First-principles data

At the MACE-MPA-0 (machine-learned potential) level, tetragonal SrGeP (P4/nmm) (remark: without LO-TO splitting) shows a highest Γ-point phonon frequency of 365 cm-1.
According to PET-MAD-S 1.6 (machine-learned potential), monoclinic Ba2Ca2Au4As3P (Cm) (P = 1 GPa) (remark: without LO-TO splitting) has a highest Γ-point phonon frequency of 251 cm-1.
According to DFT-PBEsol, rhombohedral Ir4As4TeSe3 (R3) (remark: without LO-TO splitting) has a highest Γ-point phonon frequency of 274 cm-1.
At the DFT-PBEsol level, tetragonal Ti3NbZn2 (P4/mmm) (remark: without LO-TO splitting) shows a highest Γ-point phonon frequency of 250 cm-1.
According to DFT-r2SCAN, L12 MnPt3 (+1.6% biaxial (110) strain at constant perpendicular cell length) (remark: without LO-TO splitting) has a highest Γ-point phonon frequency of 196 cm-1.
According to DFT-PBEsol, trigonal LiRhSe2 (P-3m1) (remark: without LO-TO splitting) has a highest Γ-point phonon frequency of 310 cm-1.
At the DFT-PBEsol level, tetragonal CuNbAl2 (P4/mmm) (remark: without LO-TO splitting) shows a highest Γ-point phonon frequency of 376 cm-1.
At the DFT-PBEsol level, tetragonal AgNi2Ga (P4/mmm) (remark: without LO-TO splitting) shows a highest Γ-point phonon frequency of 257 cm-1.
According to rev-vdW-DF2, tetragonal PtPd2Cd (P4/mmm) (remark: without LO-TO splitting) has a highest Γ-point phonon frequency of 200 cm-1.
At the DFT-PBEsol level, MgSiO3 post-perovskite (Cmcm) (shear strain of +1.12% between the [010] and [100] directions) (remark: without LO-TO splitting) shows a highest Γ-point phonon frequency of 803 cm-1. As measured, unstrained MgSiO3 (R-3) has a highest zone-centre phonon of 802 cm⁻¹ (powder, 293 K, Raman spectroscopy).
At the DFT-r2SCAN level, tetragonal In3AlP4 (I-42m) (remark: without LO-TO splitting) shows a highest Γ-point phonon frequency of 416 cm-1.
At the SOGGA11 level, In3Al2P2Sb3 (R3m) (on the lattice of In3Al2As2Sb3) (remark: without LO-TO splitting) shows a highest Γ-point phonon frequency of 380 cm-1.